Calculated properties

rhombohedral HfSn2Se6 in R-3, uniaxial [11-20] strain of +1.2% by r²SCAN+D3(BJ) (remark: without LO-TO splitting) -> highest zone-center phonon 237 cm⁻¹
Sc2TeSe3 in P1 by SOGGA (remark: without LO-TO splitting) -> highest zone-center phonon 284 cm⁻¹
orthorhombic ordered Mg0.5Cd0.5S0.75Te0.25 in Cmmm by PBEsol (remark: without LO-TO splitting) -> highest zone-center phonon 256 cm⁻¹
rutile magnesium difluoride in P42/mnm by PBEsol (remark: without LO-TO splitting) -> highest zone-center phonon 507 cm⁻¹; vs experiment: highest zone-centre phonon 515 cm⁻¹ (polarized Raman scattering at room temperature)
cubic MgHfCoGa in F-43m, same cell size and shape as MgHfRhGa by r2SCAN (remark: without LO-TO splitting) -> highest zone-center phonon 269 cm⁻¹
monoclinic RuPSe in P21/c by PBEsol (remark: without LO-TO splitting) -> highest zone-center phonon 392 cm⁻¹
hexagonal ScPt2Al3 in P6/mmm, same cell size and shape as YPt2Al3 by PET-OMAD-S (machine-learned potential) (remark: without LO-TO splitting) -> highest zone-center phonon 470 cm⁻¹
rhombohedral Ag5In in R32 by PET-MAD-S 1.6 (machine-learned potential) (remark: without LO-TO splitting) -> highest zone-center phonon 157 cm⁻¹